Al$_3$W$_2$C$_5$ (R$\bar{3}$m, no. 166) by PET-OMat-S (machine-learned potential) -> V/N 10 Å³/atom
scheelite-type calcium molybdenum oxide (I4$_1$/a, no. 88), -0.8% (100) biaxial strain by r2SCAN -> V/N 13 Å³/atom; vs lab value: unstrained CaMoO4 (I41/a): volume = 12.99 Å³/atom (298 K, diffraction)
H4CuO2Cl2 (Pmna), at 5 GPa by r2SCAN+D3(BJ) -> V/N 10 Å³/atom; vs lab value: H4CuO2Cl2 (Pmna) at ambient pressure: volume = 12.30 Å³/atom (100 K, diffraction)
Sn$_2$SSe$_3$ (P3m1, no. 156) by r2SCAN+D3(BJ) -> V/N 24 Å³/atom